Computed values

| formula | space group | theory | volume [Å³ per atom] | lab value |
|---|---|---|---|---|
| BaWF<sub>5</sub> | C2/c | r2SCAN+U | 19.7 | - |
| Rh3IrGa4 | P4/mmm | r²SCAN | 13.6 | - |
| Er<sub>2</sub>Fe<sub>2</sub>Si<sub>2</sub>C | C2/m | r²SCAN | 15.2 | - |
| CsNa3PbO4 | P-1 | r²SCAN | 18.0 | volume = 18.12 Å³/atom (293 K, diffraction) |
| PaZrN3 | C2/m | r²SCAN | 13.2 | - |
| NaTl<sub>2</sub>F<sub>7</sub> | R-3m | r²SCAN | 13.8 | - |
| Cu<sub>2</sub>NiF<sub>8</sub> | P2<sub>1</sub>/c | r2SCAN+U | 11.7 | - |
| Tl<sub>3</sub>BBr<sub>6</sub> | Cmc2<sub>1</sub> | r2SCAN+rVV10 | 33.8 | - |
| Pd<sub>8</sub>Ga<sub>2</sub>B | C2/m | r²SCAN | 14.2 | - |
| rhombohedral Cl2H2Th | R-3m | r2SCAN+rVV10 | 19.1 | - |
| Na<sub>3</sub>Li<sub>2</sub>AlF<sub>9</sub> | P-3m1 | r²SCAN | 10.6 | - |
| FeRhPdZn | F-43m | r²SCAN | 13.6 | - |
| V<sub>3</sub>Ni<sub>6</sub>Al | P2<sub>1</sub>/m | r²SCAN | 11.4 | - |
| Fe2Rh5Ir | I4/mmm | r²SCAN | 13.5 | - |
| Ca<sub>3</sub>Mg<sub>7</sub>Ir<sub>4</sub> | C2/m | r²SCAN | 20.6 | - |
| CsAuPuSe<sub>3</sub> | Cmcm | r2SCAN+rVV10 | 29.5 | - |
| Zr<sub>2</sub>Zn<sub>3</sub>Ga<sub>3</sub> | Pmmm | r²SCAN | 16.4 | - |
| In<sub>3</sub>AsS<sub>2</sub> | Immm | r²SCAN | 22.5 | - |
| FrLiWO4 | I-4 | r2SCAN+U | 21.4 | - |
| Ru2HfSn | P4/mmm | r²SCAN | 16.4 | - |
| BaNi<sub>3</sub>Ga<sub>2</sub> | C2/m | r²SCAN | 18.5 | - |
| Ba<sub>3</sub>GeSe<sub>4</sub> | Pm | r2SCAN+rVV10 | 33.1 | - |
| Na<sub>2</sub>CeCdSe<sub>4</sub> | P2/m | r2SCAN+rVV10 | 25.0 | - |
| Co4PdPt4 | I4/mmm | r²SCAN | 13.5 | - |